crystal  space group  case  functional  remark  result  experiment
Co$_6$HfAs$_4$  No. 187  neutral arsenic-site vacancy (V$_{\mathrm{As}}$) (9-fold site), 33-atom supercell  DFT-PBEsol  -  N(E) within ~0.4 eV of E$_F$ 0.813 states/eV per atom; spin polarization near the Fermi level -2.26 %; cell spin magnetic moment 1.561 μB; maximum local spin moment 0.307 μB  -
low-temperature orthorhombic NiLa$_2$O$_4$  -  -  hybrid DFT (HSE06)  doubtful: it relaxed to a cell whose proportions differ from the given one's by over 8%  N(E) within ~0.4 eV of E$_F$ 0.000 states/eV per atom; maximum local spin moment 1.725 μB  ordered moment = 1.7 μB (for Ni, roughly, by neutron diffraction)
Mo$_3$TiTe$_8$  No. 25  -  hybrid DFT (HSE06)  -  N(E) within ~0.4 eV of E$_F$ 0.305 states/eV per atom  -
ordered Hf$_{0.375}$Zr$_{0.375}$Ti$_{0.25}$N  No. 8  neutral titanium-site vacancy (V$_{\mathrm{Ti}}$) (site 2 of 2), 48-atom supercell  DFT-PBEsol  -  N(E) within ~0.4 eV of E$_F$ 0.317 states/eV per atom  -
Zr3Pd2Zn  P4mm  neutral Zn vacancy, 24-atom cell  DFT-PBEsol  -  N(E) within ~0.4 eV of E$_F$ 0.850 states/eV per atom  -
Ni$_7$Fe$_5$  No. 65  -  DFT (r2SCAN)  -  N(E) within ~0.4 eV of E$_F$ 0.825 states/eV per atom; spin polarization near the Fermi level -65.28 %; maximum local spin moment 3.054 μB  -
Fe4RhPt  F-43m  -  DFT-PBEsol  -  N(E) within ~0.4 eV of E$_F$ 1.113 states/eV per atom; spin polarization near the Fermi level 30.63 %; maximum local spin moment 2.137 μB  -
La2AuGe  P4/mmm  Pt substituting for Au, 1 in 8  AM05  -  N(E) within ~0.4 eV of E$_F$ 0.793 states/eV per atom  -
MoW$_2$Ta  No. 225  neutral tantalum-site vacancy (V$_{\mathrm{Ta}}$), 32-atom supercell  DFT-PBEsol  -  N(E) within ~0.4 eV of E$_F$ 0.587 states/eV per atom  -
Al12Si  Im-3  -  rev-vdW-DF2  doubtful  N(E) within ~0.4 eV of E$_F$ 0.442 states/eV per atom  -
Zn$_2$AgBa  No. 166  neutral interstitial nitrogen (N$_{\mathrm{i}}$), 32-atom supercell  WC  -  N(E) within ~0.4 eV of E$_F$ 0.534 states/eV per atom  -
Ag$_3$Sr$_7$  No. 186  -  hybrid DFT (HSE06)  -  N(E) within ~0.4 eV of E$_F$ 0.729 states/eV per atom  -
tungsten diphosphide  No. 12  -  DFT (LDA)  -  N(E) within ~0.4 eV of E$_F$ 0.325 states/eV per atom  -
MgInZn$_2$  No. 2  -  HISS  -  N(E) within ~0.4 eV of E$_F$ 0.273 states/eV per atom  -
NbZrHf$_2$N$_4$  No. 25  -  MS1  -  N(E) within ~0.4 eV of E$_F$ 0.317 states/eV per atom  -
La5PdCu2  Fmmm  -  HISS  -  N(E) within ~0.4 eV of E$_F$ 0.966 states/eV per atom  -
ZnPd$_6$Zr  No. 123  -  hybrid DFT (HSE06)  -  N(E) within ~0.4 eV of E$_F$ 0.380 states/eV per atom  -
Cu$_2$AgSrSb$_2$  No. 164  substitutional gallium impurity at the antimony site (Ga$_{\mathrm{Sb}}$), 1/8 substitution  DFT (r2SCAN)  -  N(E) within ~0.4 eV of E$_F$ 0.361 states/eV per atom  -
Co$_2$VHfSi$_2$  No. 31  -  DFT (r2SCAN)  -  N(E) within ~0.4 eV of E$_F$ 0.723 states/eV per atom; HfCoSi–VCoSi mixing energy (Pnma endmembers as reference) 33.29 meV/atom  -
ZnCuAgGeTe$_4$  No. 82  substitutional cadmium impurity at the silver site (Cd$_{\mathrm{Ag}}$), x_Cd = 20%  hybrid DFT (HSE06)  -  N(E) within ~0.4 eV of E$_F$ 0.148 states/eV per atom  -
Ru$_2$B$_3$  No. 194  substitutional yttrium impurity at the ruthenium site (Y$_{\mathrm{Ru}}$), x_Y = 25%  hybrid DFT (HSE06)  -  N(E) within ~0.4 eV of E$_F$ 0.167 states/eV per atom  -
Ag$_2$P$_2$O$_7$  No. 12  neutral oxygen-site vacancy (V$_{\mathrm{O}}$) (site 2 of 3), 33-atom supercell  mBEEF  -  N(E) within ~0.4 eV of E$_F$ 0.291 states/eV per atom  -
InPt$_6$Cr  No. 123  neutral chromium-on-platinum antisite defect (Cr$_{\mathrm{Pt}}$) (next to 4 Cr and 8 Pt), 32-atom supercell  hybrid DFT (HSE06)  -  N(E) within ~0.4 eV of E$_F$ 0.476 states/eV per atom; spin polarization near the Fermi level 36.77 %; cell spin magnetic moment 14.49 μB; maximum local spin moment 3.187 μB  -
RuCo$_5$TiTa  No. 25  -  DFT (r2SCAN)  -  N(E) within ~0.4 eV of E$_F$ 1.233 states/eV per atom  -